First-principles data

TiAl<sub>2</sub> (No. 65), +2.25% axial strain in the [001] direction; PBE; lattice constant a 3.910 Å; lattice constant b 12.10 Å; lattice constant c 4.096 Å; density 3.491 g/cm³; mean distance to the nearest neighbour 2.728 Å; shortest distance from Ti to its first shell of neighbours 2.722 Å [lab value: TiAl2 (Cmmm): a = 3.959, b = 12.094, c = 4.032 Å (diffraction, on the paper's own axes); unstrained TiAl2 (I41/amd): density = 3.512 g/cm³ (X-ray density)]